{"compound": "hafnium tin sulfide HfSnS4", "space_group": "C2/m", "system": "+1.5% biaxial strain in the (100) plane", "method": "HSE06+D3", "V/N [Å3/atom]": 23.8}
{"compound": "K3CeP2S8", "space_group": "P2_1/c", "method": "r2SCAN", "V/N [Å3/atom]": 26.8, "measured": "volume = 26.32 Å³/atom (diffraction)"}
{"compound": "TaAgCu", "space_group": "P4/nmm", "system": "-1.5% uniaxial strain along [100]", "method": "optB88-vdW", "V/N [Å3/atom]": 16.0}
{"compound": "magnesium scandium aluminum telluride MgScAlTe4", "space_group": "I-4", "system": "+0.5% uniaxial strain along [110]", "method": "SevenNet-0 (machine-learned potential)", "V/N [Å3/atom]": 35.0}
{"compound": "CuAsSe", "space_group": "P2_1/m", "method": "r2SCAN", "V/N [Å3/atom]": 18.1, "measured": "CuAsSe (Pbcn): volume = 21.29 Å³/atom (diffraction)"}
{"compound": "Zr-Au compound ZrAu3", "space_group": "Pmmn", "method": "SevenNet-0 (machine-learned potential)", "V/N [Å3/atom]": 18.8}
{"compound": "ordered PbS0.2Te0.8", "space_group": "R-3m", "system": "+0.75% biaxial strain in the (11-20) plane", "method": "PBEsol", "V/N [Å3/atom]": 32.0}
{"compound": "Sb3Te4", "space_group": "R-3m", "system": "at 1.5 GPa", "method": "rev-vdW-DF2", "V/N [Å3/atom]": 31.2}